{"compound": "cubic Sc4As3Se", "space_group": "Pm-3m, #221", "method": "MACE-MPA-0 (machine-learned potential)", "polycrystalline longitudinal sound velocity [km/s]": 5.787, "transverse acoustic velocity vT in polycrystalline form [km/s]": 3.506, "θD^el [K]": 421.5}
{"compound": "orthorhombic Ag2Rh2CaSr3N2", "space_group": "Fmmm, #69", "method": "GGA-PBEsol", "polycrystalline longitudinal sound velocity [km/s]": 4.548, "transverse acoustic velocity vT in polycrystalline form [km/s]": 2.515, "θD^el [K]": 303.3}
{"compound": "cubic Pt3Yb", "space_group": "Pm-3m, #221", "method": "PET-OMat-S (machine-learned potential)", "polycrystalline longitudinal sound velocity [km/s]": 3.812, "transverse acoustic velocity vT in polycrystalline form [km/s]": 1.951, "θD^el [K]": 253.1}
{"compound": "monoclinic Tl3Rb6AsP2", "space_group": "C2, #5", "method": "GGA-PBEsol", "polycrystalline longitudinal sound velocity [km/s]": 2.349, "transverse acoustic velocity vT in polycrystalline form [km/s]": 1.238, "θD^el [K]": 123.1}
{"compound": "monoclinic MnSnAgTe3", "space_group": "P21/m, #11", "method": "GGA-PBEsol", "polycrystalline longitudinal sound velocity [km/s]": 3.019, "transverse acoustic velocity vT in polycrystalline form [km/s]": 1.349, "θD^el [K]": 155.3}
{"compound": "cubic TiS2", "space_group": "Fd-3m, #227", "experimental value": "TiS2 (P-3m1): Debye temperature 234 K (powder, calorimetric, from T^3 term, counting one atom per formula unit, low-temperature heat capacity)", "method": "GGA-PBEsol", "polycrystalline longitudinal sound velocity [km/s]": 5.340, "transverse acoustic velocity vT in polycrystalline form [km/s]": 3.064, "θD^el [K]": 383.0}
{"compound": "orthorhombic Al2CoMn2B2", "space_group": "Cmmm, #65", "method": "GGA-PBEsol", "polycrystalline longitudinal sound velocity [km/s]": 8.278, "transverse acoustic velocity vT in polycrystalline form [km/s]": 4.927, "θD^el [K]": 765.6}
{"compound": "NaCl-type BiU", "method": "PET-OMat-S (machine-learned potential)", "polycrystalline longitudinal sound velocity [km/s]": 2.632, "transverse acoustic velocity vT in polycrystalline form [km/s]": 1.308, "θD^el [K]": 136.8}
{"compound": "cubic PdCs2H6", "space_group": "Fm-3m, #225", "method": "HSE", "polycrystalline longitudinal sound velocity [km/s]": 2.401, "transverse acoustic velocity vT in polycrystalline form [km/s]": 1.269, "θD^el [K]": 154.2}
{"compound": "GaAl4InP3Sb3", "space_group": "Pm", "method": "PET-MAD-S 1.6 (machine-learned potential)", "polycrystalline longitudinal sound velocity [km/s]": 5.101, "transverse acoustic velocity vT in polycrystalline form [km/s]": 2.882, "θD^el [K]": 324.6}
{"compound": "bcc Mo", "experimental value": "longitudinal speed of sound 6475 m/s (293 K), transverse speed of sound 3350 m/s (bcc), Debye temperature 450 K (compiled low-temperature limit)", "method": "SevenNet-0 (machine-learned potential)", "polycrystalline longitudinal sound velocity [km/s]": 5.219, "transverse acoustic velocity vT in polycrystalline form [km/s]": 1.262, "θD^el [K]": 170.7}
{"compound": "monoclinic Al2GaAsSb2", "space_group": "Cm, #8", "method": "N12", "polycrystalline longitudinal sound velocity [km/s]": 4.780, "transverse acoustic velocity vT in polycrystalline form [km/s]": 2.753, "θD^el [K]": 305.7}
{"compound": "cubic ordered SrTe0.75S0.25", "space_group": "Pm-3m, #221", "method": "GGA-PBEsol", "polycrystalline longitudinal sound velocity [km/s]": 3.877, "transverse acoustic velocity vT in polycrystalline form [km/s]": 2.260, "θD^el [K]": 230.3}
{"compound": "cubic BiPdCa", "space_group": "F-43m, #216", "method": "PET-OMat-S (machine-learned potential)", "polycrystalline longitudinal sound velocity [km/s]": 3.315, "transverse acoustic velocity vT in polycrystalline form [km/s]": 1.643, "θD^el [K]": 184.3}
{"compound": "monoclinic Al3GaAs2SbP", "space_group": "Pm, #6", "method": "PET-OMAD-S+D3(BJ) (machine-learned potential)", "polycrystalline longitudinal sound velocity [km/s]": 5.313, "transverse acoustic velocity vT in polycrystalline form [km/s]": 2.905, "θD^el [K]": 339.8}
{"compound": "cubic GaCoRhFe", "space_group": "F-43m, #216", "method": "SevenNet-0 (machine-learned potential)", "polycrystalline longitudinal sound velocity [km/s]": 5.030, "transverse acoustic velocity vT in polycrystalline form [km/s]": 1.657, "θD^el [K]": 239.7}
{"compound": "orthorhombic Zr4CN2O", "space_group": "Cmmm, #65", "method": "GGA-PBEsol", "polycrystalline longitudinal sound velocity [km/s]": 7.679, "transverse acoustic velocity vT in polycrystalline form [km/s]": 4.396, "θD^el [K]": 633.9}
{"compound": "monoclinic Ga4InP4As", "space_group": "Cm, #8", "method": "GGA-PBEsol", "polycrystalline longitudinal sound velocity [km/s]": 5.504, "transverse acoustic velocity vT in polycrystalline form [km/s]": 3.163, "θD^el [K]": 375.8}
{"compound": "LaScGa2", "space_group": "Fm-3m", "method": "PET-OMat-S (machine-learned potential)", "polycrystalline longitudinal sound velocity [km/s]": 4.196, "transverse acoustic velocity vT in polycrystalline form [km/s]": 2.272, "θD^el [K]": 265.1}
{"compound": "orthorhombic GaZr5HfSb2", "space_group": "Amm2, #38", "method": "GGA-PBEsol", "polycrystalline longitudinal sound velocity [km/s]": 5.036, "transverse acoustic velocity vT in polycrystalline form [km/s]": 2.789, "θD^el [K]": 334.3}
{"compound": "In3AlGa2As3Sb3", "space_group": "P31m", "method": "GGA-PBEsol", "polycrystalline longitudinal sound velocity [km/s]": 4.090, "transverse acoustic velocity vT in polycrystalline form [km/s]": 2.243, "θD^el [K]": 243.8}
{"compound": "orthorhombic MoVB2", "space_group": "Pmc21, #26", "method": "HSE", "polycrystalline longitudinal sound velocity [km/s]": 9.252, "transverse acoustic velocity vT in polycrystalline form [km/s]": 5.584, "θD^el [K]": 867.1}
{"compound": "cubic TlAl3Au4Ti4", "space_group": "P-43m, #215", "method": "HISS", "polycrystalline longitudinal sound velocity [km/s]": 4.820, "transverse acoustic velocity vT in polycrystalline form [km/s]": 2.533, "θD^el [K]": 316.2}
{"compound": "tetragonal GaCuZnBeS4", "space_group": "I-4, #82", "method": "GGA-PBEsol", "polycrystalline longitudinal sound velocity [km/s]": 5.996, "transverse acoustic velocity vT in polycrystalline form [km/s]": 3.248, "θD^el [K]": 416.6}
{"compound": "monoclinic Pt3AgTa", "space_group": "Cm, #8", "method": "GGA-PBEsol", "polycrystalline longitudinal sound velocity [km/s]": 4.457, "transverse acoustic velocity vT in polycrystalline form [km/s]": 2.241, "θD^el [K]": 299.6}
{"compound": "ZrIrNiAl", "space_group": "F-43m", "method": "PET-OMat-S (machine-learned potential)", "polycrystalline longitudinal sound velocity [km/s]": 4.652, "transverse acoustic velocity vT in polycrystalline form [km/s]": 1.683, "θD^el [K]": 229.0}
{"compound": "rhombohedral Cu2Pt6Ca3Ba", "space_group": "R3m, #160", "method": "GGA-PBEsol", "polycrystalline longitudinal sound velocity [km/s]": 4.038, "transverse acoustic velocity vT in polycrystalline form [km/s]": 2.080, "θD^el [K]": 263.1}
{"compound": "Hf3Sc3Ru4Ni2", "space_group": "I4/mmm", "method": "GGA-PBEsol", "polycrystalline longitudinal sound velocity [km/s]": 5.154, "transverse acoustic velocity vT in polycrystalline form [km/s]": 2.767, "θD^el [K]": 365.5}
{"compound": "MgHgTeSe", "space_group": "Pm", "method": "GGA-PBEsol", "polycrystalline longitudinal sound velocity [km/s]": 3.221, "transverse acoustic velocity vT in polycrystalline form [km/s]": 1.509, "θD^el [K]": 161.7}
{"compound": "monoclinic Y3Ca2LiS6", "space_group": "C2/m, #12", "method": "GGA-PBEsol", "polycrystalline longitudinal sound velocity [km/s]": 6.046, "transverse acoustic velocity vT in polycrystalline form [km/s]": 3.567, "θD^el [K]": 428.7}
{"compound": "cubic AgAuTiMg", "space_group": "F-43m, #216", "method": "EAM (force field)", "polycrystalline longitudinal sound velocity [km/s]": 4.103, "transverse acoustic velocity vT in polycrystalline form [km/s]": 1.624, "θD^el [K]": 207.6}
{"compound": "Sr6ZrO8", "space_group": "Fm-3m", "method": "rigid-ion Morse (force field)", "polycrystalline longitudinal sound velocity [km/s]": 5.174, "transverse acoustic velocity vT in polycrystalline form [km/s]": 2.945, "θD^el [K]": 373.8}